Calculated properties

With GGA-PBEsol, we obtain for rhombohedral Al2CuCo2 (space group R-3m) (-3.6% biaxial strain in the (0001) plane) a N(E) within ~0.2 eV of E_F of 1.124 states/eV per atom, a spin polarization near the Fermi level of -51.35 % and a maximum atom-resolved spin moment of 1.003 Bohr magnetons. Calculations on rhombohedral germanium(II) telluride (+2.4% uniaxial strain along [0001]) with GGA-PBE yield an E(ε) − E(0) of 0.974 meV atom⁻¹ and a tension-positive uniaxial stress of 0.611 GPa. With GGA-PBE, we obtain for cubic Mn3Cr20P6 (space group Fm-3m) a formation energy from the elements of -0.14 eV/atom. With GGA-PBE, we obtain for monoclinic ordered Sc0.75In0.25N (space group C2/m) (+0.75% biaxial strain in the (001) plane) a calculated electronic band gap of 0.97 eV. Calculations on monoclinic MoW3S2Te6 (space group Pm) (-3.6% uniaxial strain along [100]) with LAK yield a N(E) within ~0.4 eV of E_F of 0.181 states/eV per atom. With PBE0@PBE, we obtain for NaH4BO4 (space group P21/c) (at 2 GPa) a calculated E_g (direct) of 8.002 eV. With GGA-PBEsol, we obtain for monoclinic WSnO5 (space group Pm) (-0.8% biaxial strain in the (001) plane) a lattice parameter a of 3.759 Å, a unit-cell parameter b of 3.736 Å, a c lattice constant of 6.725 Å, a D_calc of 6.777 g/cm3, an average nearest-neighbor distance of 1.887 Å and a minimum first-shell coordination distance d_min of O of 1.787 Å. With Tersoff (force field), we obtain for hexagonal gallium mononitride (-0.75% biaxial strain in the (0001) plane) a lowest zone-center optical phonon frequency (negative if imaginary) of 154.4 1/cm. With GGA-PBE, we obtain for cubic PbInLi2 (space group Fm-3m) (remark: doubtful) a N(E) within ~0.2 eV of E_F of 0.369 states/eV per atom and an average v_F of 11.10 10⁵ m/s. With GGA-PBE, we obtain for tetragonal Cd2HgSeTe2 (space group I-4m2) (remark: doubtful) a stiffness matrix element C44 of 18.46 GPa, a ν_H of 0.346, a longitudinal sound speed in the polycrystalline material of 2.993 km/s, a transverse wave speed c_T in a polycrystalline solid of 1.452 km/s and a Debye temperature (elastic) of 149.6 K. Calculations on monoclinic Bi4PO4Cl (space group C2/m) (-2% biaxial strain in the (001) plane) with MACE-MPA-0 (machine-learned potential) yield an E(ε) − E(0) of 5.338 meV atom⁻¹ and a direction-averaged in-plane stress σ_ip (positive for tension) of -2.175 GPa. With GGA-PBEsol, we obtain for cubic AlNi2W (space group Fm-3m) (at 8 GPa) a volume of 12.1 Å^3/atom. With GGA-PBE, we obtain for orthorhombic ordered W0.5Mo0.5O3 (space group Amm2) a calculated E_g (direct) of 1.631 eV. Calculations on tetragonal CSi5 (space group I-4m2) with GFN1-xTB (tight binding) (remark: without LO-TO splitting) yield a maximum zone-center phonon frequency (no LO-TO splitting) of 503 1/cm. Experimentally, InAs (F-43m) has a microindentation hardness of 3.24 GPa (zinc blende, 20 g load, PMT-3 microhardness tester), a longitudinal speed of sound of 4.2 km/s, a transverse speed of sound of 2.35 km/s and a Debye temperature of 262 K. Calculations on zinc-blende indium monoarsenide with revTPSS yield an empirical-model Hv of 3.757 GPa, a longitudinal sound speed in the polycrystalline material of 3.971 km/s, a transverse wave speed c_T in a polycrystalline solid of 2.127 km/s and a Debye temperature (elastic) of 231.1 K. Calculations on K3FeSi2O7 (space group P63/mmc) with r²SCAN yield a maximum atom-resolved spin moment of 4.220 Bohr magnetons. With GGA-PBEsol, we obtain for vacancy-ordered double perovskite Cs2SnCl6 (space group Fm-3m) (-1% biaxial strain in the (001) plane) an E(ε) − E(0) of 0.392 meV atom⁻¹ and a direction-averaged in-plane stress σ_ip (positive for tension) of -0.210 GPa. With PET-MAD-S 1.6 (machine-learned potential), we obtain for rhombohedral YLu2 (space group R-3m) a G_Hill of 16.23 GPa, an isotropic Young's modulus in the Voigt–Reuss–Hill (VRH) scheme of 43.03 GPa, a stiffness matrix element C11 of 65.73 GPa, a stiffness matrix element C12 of 36.64 GPa, a stiffness matrix element C13 of 23.39 GPa and a stiffness matrix element C33 of 71.82 GPa. When In4Te3 (Pnnm) is measured, the formation enthalpy is -235.5 kJ/mol (powder, 298.15 K, bomb calorimetry of the reaction with Te to InTe). Calculations on rhombohedral tetraindium tritelluride (In4Te3) (space group R-3m) with PET-OMat-S (machine-learned potential) yield a formation energy from the elements of -0.29 eV/atom. With SevenNet-l3i5 (machine-learned potential), we obtain for monoclinic VNbTa2O10 (space group Pm) (+0.75% uniaxial strain along [001]) an E(ε) − E(0) of 0.458 meV atom⁻¹ and a tension-positive uniaxial stress of 1.405 GPa. Calculations on orthorhombic ordered Mo0.75W0.25S2 (space group Imm2) with GFN1-xTB (tight binding) (remark: doubtful: it relaxed to a cell whose proportions differ from the given one's by over 8%; without LO-TO splitting) yield a maximum zone-center phonon frequency (no LO-TO splitting) of 429 1/cm. Calculations on monoclinic ordered W0.875Mo0.125 (space group C2/m) (-1.6% uniaxial strain along [010]) with SevenNet-l3i5 (machine-learned potential) yield an E(ε) − E(0) of 3.095 meV atom⁻¹ and a tension-positive uniaxial stress of -3.816 GPa. When unstrained ZrS2 (P-3m1) is measured, the static permittivity is 34.5 (in the basal plane, infrared reflectivity). Calculations on trigonal zirconium disulphide (ZrS2) (space group P-3m1) (-2.25% biaxial strain in the (0001) plane, other dimensions held) with PBE+D3(BJ) yield an ε(0) of 39.1. With GGA-PBE, we obtain for monoclinic AlGaO3 (space group P21) (+1.5% uniaxial strain along [100]) (remark: doubtful) a hole effective mass m_h* harmonically averaged over directions of 4.029 m_e.